First-principles data

* Li2C2 (Immm): r²SCAN+rVV10 atomic volume 12 Å3/atom; vs observed: volume = 11.99 Å³/atom (diffraction)
* Zn2MnTa2O8 (C2/c): r²SCAN atomic volume 11 Å3/atom; vs observed: volume = 11.48 Å³/atom (diffraction)
* HfTa2C3 (Immm): r²SCAN+rVV10 atomic volume 11 Å3/atom
* Sc4Sb3 (I-43d): r²SCAN atomic volume 24 Å3/atom
* HfCuGe (Pnma): r²SCAN atomic volume 16 Å3/atom
* NaSi2N3 (Cmc21): r²SCAN atomic volume 11 Å3/atom; vs observed: volume = 10.59 Å³/atom (293 K, diffraction)
* Sr16InRh7Ta8O48 (I4/m): r²SCANh atomic volume 13 Å3/atom
* beta-Mg3As2 (P-3m1): r²SCAN atomic volume 21 Å3/atom; vs observed: Mg3As2 (Pn-3m): volume = 22.70 Å³/atom (diffraction)
* Cr11Si24Sb (F222): r²SCANh atomic volume 12 Å3/atom
* Ti8N5 (P-4m2): r²SCAN+rVV10 atomic volume 11 Å3/atom
* Ca3TiV12O32 (C2/m): HSE atomic volume 13 Å3/atom
* LiTiCoSi (F-43m): r²SCAN atomic volume 12 Å3/atom
* Cu16Zn8Sn7CS32 (Cm): r²SCANh atomic volume 19 Å3/atom
* Mg8Be(AsO3)(As2O7)3(AsO4)·8H2O (P1), non-spin-polarized: r²SCAN atomic volume 10 Å3/atom
* Ag3NbTe2Se2 (Cmm2): r²SCAN+rVV10 atomic volume 30 Å3/atom
* HgAu4Ge2S7 (Cc): r²SCAN atomic volume 23 Å3/atom
* Zn16PbSi16Sb31 (C2): HSEsol atomic volume 27 Å3/atom
* LuBi8In3Nb4O28 (P2/m): HSE atomic volume 14 Å3/atom
* Sc3HfN4 (Cmmm): r²SCAN atomic volume 11 Å3/atom
* HoCuSeS (P3m1): r²SCAN+rVV10 atomic volume 21 Å3/atom
* UFeRh2 (Fm-3m): r²SCAN atomic volume 17 Å3/atom
* ZrGe (Cmcm): r²SCAN atomic volume 19 Å3/atom
* Sc3Ag4Al4 (Immm): DFT-LDA atomic volume 17 Å3/atom
* Cu32Cd15CrO64 (C2): r²SCAN+U atomic volume 11 Å3/atom